First-principles data

MACE-MPA-0 (machine-learned potential) predicts that LaBiAl2O6 (R32) (+2% biaxial strain in the (0001) plane) has a strain energy E_s of 10.95 meV atom⁻¹ and an average of the two in-plane principal stresses (tension taken as positive) of 7.593 GPa.

r²SCAN0 predicts that Ba2ScTaO6 (P4/mmm) has a calculated smallest direct gap of 3.529 eV. When Ba2ScTaO6 (Fm-3m) is measured, the band gap is 4.66 eV (powder, diffuse reflectance).

DFT (PBEsol) gives a free-standing 2D crystal of SrSiCS (remark: doubtful) a density of states within about 0.2 eV of the Fermi energy of 0.491 states/eV per atom.

r2SCAN meta-GGA gives a free-standing 2D crystal of Tl2O (biaxially strained in plane by +3%) an electron affinity of 3.54 eV.

DFT (PBEsol) gives CsScBr2Cl (P4/mmm) (+2.25% biaxial strain parallel to (110)) a density of states within about 0.2 eV of the Fermi energy of 0.553 states/eV per atom, a strain energy E_s of 5.076 meV atom⁻¹ and an average of the two in-plane principal stresses (tension taken as positive) of 1.259 GPa.

DFT (PBE) gives Zr7C3N4 (C2/m) (-1.6% biaxial strain parallel to (001)) a lattice constant a of 14.11 Å, a lattice parameter b of 3.234 Å, a c of 8.097 Å, a D_calc of 7.066 g/cc, a ⟨d_NN⟩ of 2.289 Å and a shortest N nearest-neighbour distance of 2.294 Å.

GW (G0W0@PBE) predicts that rock-salt BaO has a calculated smallest direct gap of 3.178 eV. Measurements on it find a smallest direct gap of 3.98 eV (NaCl type, single crystal, 2 K, direct gap at X point).

TPSS gives Sr3Hf2SnO9 (P4/mmm) a CBM effective mass of 0.42 mₑ.

DFT (PBEsol) gives SnTi2O6 (C2) (+1% biaxial strain parallel to (001)) a strain energy E_s of 0.245 meV atom⁻¹ and an average of the two in-plane principal stresses (tension taken as positive) of 0.203 GPa.

PET-OMat-S (machine-learned potential) gives InGa2N3 (Cm) (+1.5% biaxial strain in the (001) plane) a strain energy E_s of 5.582 meV atom⁻¹ and an average of the two in-plane principal stresses (tension taken as positive) of 4.429 GPa.

DFT (PBEsol) gives CdO (F-43m) (+2% biaxial strain parallel to (110)) a strain energy E_s of 4.395 meV atom⁻¹ and an average of the two in-plane principal stresses (tension taken as positive) of 2.354 GPa.

r²SCAN+D3(BJ) predicts that AgInS2 (I-42d) (in the AgInSe2 lattice) has a K_0 of 30 GPa. When unstrained AgInS2 (chalcopyrite, I-42d) is measured, the bulk modulus is 54.1 GPa.

SevenNet-l3i5 (machine-learned potential) predicts that CrFeB2 (I41md) (+1% strain applied along the [110] axis) has a cell volume per atom of 8.3 A^3/atom.

DFT (PBE) gives cubic SrTiO3 an energy relative to the P4mm phase of 1.28 meV atom⁻¹.

MACE-MPA-0 (machine-learned potential) predicts that Sr3HfTiO7 (I4mm) (remark: without LO-TO splitting) has a highest optical phonon frequency at Γ of 702 1/cm.

DFT (PBE) gives W2TiVO8 (Immm) ((001) biaxial strain, ε_∥ = +2.4%, ε_⊥ = 0) (remark: not the ground state) a ⟨d_NN⟩ of 1.990 Å, a shortest V nearest-neighbour distance of 1.939 Å and a maximum first-shell V–neighbour separation r_max of 2.090 Å.

GFN1-xTB (tight binding) gives bcc Nb a polycrystalline shear modulus in the Voigt-Reuss-Hill approximation of 35.93 GPa, a VRH Young's modulus of 96.15 GPa, an elastic stiffness constant C11 of 140.7 GPa, an elastic stiffness constant C12 of 78.11 GPa, an elastic stiffness constant C44 of 39.38 GPa and a ν (Hill average) of 0.338. Measurements on it find a shear modulus of 37.7 GPa, a Young's modulus of 105 GPa (293 K, isotropic aggregate), a C11 of 245 GPa (bcc), a C12 of 135 GPa (single crystal, 300 K), a C44 of 28.73 GPa (bcc, single crystal, 300 K) and a Poisson's ratio of 0.397 (293 K, isotropic aggregate).

PBEsol+D3(BJ) predicts that InGa3Sb4 (P3m1) (-1.5% biaxial strain in the (0001) plane) has a strain energy E_s of 5.230 meV atom⁻¹ and an average of the two in-plane principal stresses (tension taken as positive) of -1.796 GPa.

DFT (PBEsol) predicts that CoRuAl2 (P4/mmm) (-1.5% strain applied along the [001] axis) has a strain averaged over the two transverse directions of 0.465 %.

DFT-LDA gives NaAg2PS4 (I-4) a D_calc of 3.907 g/cc and a ⟨d_NN⟩ of 2.235 Å.

DFT (PBEsol) gives InGa5N6 (Cm) (+1.5% biaxial strain parallel to (001)) a strain energy E_s of 4.592 meV atom⁻¹ and an average of the two in-plane principal stresses (tension taken as positive) of 4.523 GPa.

DFT (PBEsol) gives Li2CaGeO4 (I-42m) ((001) biaxial strain, ε_∥ = -1.5%, ε_⊥ = 0) (remark: without LO-TO splitting) a highest optical phonon frequency at Γ of 718 1/cm.

DFT (PBEsol) gives Sn3CO8 (C2) (remark: without LO-TO splitting) a highest optical phonon frequency at Γ of 1164 1/cm.

DFT (PBEsol) gives BaSr2Cl6 (P-6) (-4.5% biaxial strain in the (0001) plane) a calculated band gap E_g of 4.79 eV.

PBE+D3(BJ) predicts that Al2PCl2Br (P2/m) (+4.5% shear strain between [001] and [010]) (remark: without LO-TO splitting) has a highest optical phonon frequency at Γ of 540 1/cm.

MACE-MPA-0 (machine-learned potential) gives cubic CaVO3 a lowest zone-center optical phonon frequency (negative if imaginary) of -43.14 1/cm.

DFT (PBEsol) predicts that trigonal Te (-2% biaxial strain parallel to (0001)) has a lowest zone-center optical phonon frequency (negative if imaginary) of 78.78 1/cm.

HSEsol gives a free-standing 2D crystal of InScSe3 (remark: doubtful) an E_vac − E_VBM of 6.49 eV.

PET-MAD-S 1.6 (machine-learned potential) gives SnGe4Si7 (Cm) (+0.75% strain applied along the [010] axis) a cell volume per atom of 22.1 A^3/atom.

SevenNet-0 (machine-learned potential) predicts that FeTe2 (P63/mmc) (remark: doubtful: it includes the strain energy of another functional's geometry) has an energy relative to the Pnnm phase of 146.1 meV atom⁻¹.

DFT (PBE) gives AlBN2 (P3m1) (at a pressure of 5 GPa) a cell volume per atom of 8.2 A^3/atom.

DFT (PBE) gives Al2TaNbO8 (Cm) a CBM effective mass of 1.41 mₑ.